Simulation summary

compound	symmetry	system	theory	result	observed
Ba5In2Sn	Fmmm	As substituting for Sn, 1 in 4	DFT-r2SCAN	lattice constant a 12.64 Å; lattice constant b 12.67 Å; lattice constant c 17.41 Å; mean distance from the doped site to its 8 nearest neighbours 3.599 Å; change in volume per atom -2.005 %	-
HfBa$_{2}$Te$_{4}$	P2$_{1}$/m	vanadium-on-hafnium substitution, 1 in every 4 substituted	DFT-r2SCAN	lattice constant a 7.840 Å; mean distance from the doped site to its 4 nearest neighbours 2.558 Å	-
SnYLa$_{2}$N	P2/m	point defect Sc$_{\mathrm{Y}}$, 1 in every 6 substituted	DFT-r2SCAN	lattice constant a 4.753 Å; lattice constant b 5.137 Å; lattice constant c 5.132 Å; mean distance from the doped site to its 2 nearest neighbours 2.225 Å; change in volume per atom -0.689 %	-
Nb4SiC2	Cmcm	-	DFT-r2SCAN	lattice constant a 3.299 Å; lattice constant b 10.44 Å; lattice constant c 11.09 Å	-
Sr2ScO3F	P4/nmm	-	DFT-HSE06	lattice constant a 4.046 Å; lattice constant c 12.87 Å; density 4.526 g/cm³; mean distance to the nearest neighbour 2.197 Å; shortest distance between two atoms 1.989 Å	-
Ga$_{2}$NiY	Cmcm	-	DFT-r2SCAN	lattice constant a 4.061 Å; lattice constant b 10.20 Å; lattice constant c 6.619 Å; density 6.951 g/cm³; mean distance to the nearest neighbour 2.562 Å; mean distance from Ga to its 4 nearest neighbours 2.505 Å	a = 4.131, b = 10.05, c = 6.62 Å (diffraction, on the paper's own axes)
orthorhombic CaTiO3	Pnma	-	DFT-HSE06	lattice constant a 5.438 Å; lattice constant b 7.619 Å; lattice constant c 5.362 Å; density 4.064 g/cm³; mean distance to the nearest neighbour 2.030 Å; mean distance from Ca to its 8 nearest neighbours 2.508 Å	a = 5.44, b = 7.639, c = 5.38 Å (diffraction, on the paper's own axes), density = 4.03 g/cm³ (orthorhombic perovskite)
ScLaGeO$_{5}$	C2/c	point defect S$_{\mathrm{O}}$ (site 1 of 3), doped with 10% sulfur	DFT-HSE06	lattice constant a 6.856 Å; lattice constant b 9.464 Å; lattice constant c 7.978 Å; mean distance from the doped site to its 3 nearest neighbours 2.472 Å; change in volume per atom 9.642 %	-
SnNb2MoS8	P3m1	Sb substituting for Nb (site 2 of 2), 1 in 6	rVV10	lattice constant a 3.444 Å; lattice constant c 24.39 Å; mean distance from the doped site to its 6 nearest neighbours 2.742 Å; change in volume per atom 2.159 %	-
fluorite-type platinum dialuminide	-	point defect Li$_{\mathrm{Al}}$, 1 in every 16 substituted	DFT-r2SCAN	lattice constant a 5.904 Å; mean distance from the doped site to its 4 nearest neighbours 2.626 Å; change in volume per atom -0.022 %	-
LiNbO3-type zinc metastannate	R3c	point defect Ag$_{\mathrm{Zn}}$, 1 in every 8 substituted	DFT-r2SCAN	lattice constant a 5.309 Å; lattice constant c 14.08 Å; mean distance from the doped site to its 3 nearest neighbours 2.184 Å; change in volume per atom 1.386 %	-
silica (SiO$_{2}$)	P1	point defect Se$_{\mathrm{O}}$ (site 8 of 8), 1 in every 40 substituted	DFT-PBEsol	lattice constant a 4.913 Å; lattice constant b 7.207 Å; lattice constant c 7.098 Å; mean distance from the doped site to its 2 nearest neighbours 2.240 Å; change in volume per atom 1.476 %	-
Si$_{5}$CGe$_{4}$	Cm	point defect Mn$_{\mathrm{Si}}$ (site 4 of 5), 1 in every 20 substituted	DFT-PBEsol	lattice constant a 19.74 Å; lattice constant b 3.673 Å; lattice constant c 5.276 Å; mean distance from the doped site to its 4 nearest neighbours 2.301 Å; change in volume per atom -1.351 %	-
CaPdBN	P4/nmm	Ba substituting for Ca, 1 in 16	DFT-r2SCAN	lattice constant a 3.786 Å; lattice constant c 7.626 Å; mean distance from the doped site to its 5 nearest neighbours 2.776 Å; change in volume per atom 1.429 %	-
La2ScRh4Ge3	C222	Zn substituting for Ge (5-fold site), 1 in 9	DFT-r2SCAN	lattice constant a 5.953 Å; lattice constant b 5.956 Å; lattice constant c 10.80 Å; mean distance from the doped site to its 5 nearest neighbours 2.541 Å; change in volume per atom 0.253 %	-
InPt$_{5}$	Cmmm	-	DFT-r2SCAN	lattice constant a 4.022 Å; lattice constant b 11.96 Å; lattice constant c 3.962 Å; density 19.00 g/cm³; mean distance to the nearest neighbour 2.791 Å; shortest distance between two atoms 2.777 Å	-
ZnCuAs	F$\bar{4}$3m	point defect Ga$_{\mathrm{Zn}}$, 1 in every 8 substituted	DFT-r2SCAN	lattice constant a 5.774 Å; mean distance from the doped site to its 4 nearest neighbours 2.492 Å; change in volume per atom 0.711 %	-
In$_{3}$AuCa$_{3}$Ge$_{2}$	P$\bar{6}$2m	-	DFT-r2SCAN	lattice constant a 7.374 Å; lattice constant c 4.494 Å; density 6.332 g/cm³; mean distance to the nearest neighbour 2.917 Å; shortest distance between two atoms 2.823 Å	-
Ag$_{2}$RhSr$_{5}$	P$\bar{1}$	-	DFT-r2SCAN	lattice constant a 7.486 Å; lattice constant b 8.417 Å; lattice constant c 9.857 Å	-
Sc$_{6}$Mg$_{2}$C	Fm$\bar{3}$m	-	DFT-r2SCAN	lattice constant a 9.240 Å	-
PtY$_{2}$Si$_{3}$	P6/mmm	-	DFT-r2SCAN	lattice constant a 8.100 Å; lattice constant c 4.114 Å	-
TiAl3-type InPd$_{3}$	I4/mmm	point defect Cu$_{\mathrm{Pd}}$ (site 1 of 2), 1 in every 24 substituted	DFT-r2SCAN	lattice constant a 4.130 Å; lattice constant c 7.458 Å; mean distance from the doped site to its 12 nearest neighbours 2.795 Å; change in volume per atom -0.546 %	-
BiCoNb$_{3}$	P2$_{1}$/m	-	DFT-r2SCAN	lattice constant a 7.352 Å; lattice constant b 3.689 Å; lattice constant c 7.533 Å; density 9.765 g/cm³; mean distance to the nearest neighbour 2.541 Å; β of the conventional cell 114.5 °	-
Ag$_{2}$YSi$_{2}$	I4/mmm	point defect Ca$_{\mathrm{Y}}$, 1 in every 5 substituted	DFT-r2SCAN	lattice constant a 4.147 Å; lattice constant c 10.76 Å; mean distance from the doped site to its 16 nearest neighbours 3.277 Å; change in volume per atom 0.656 %	-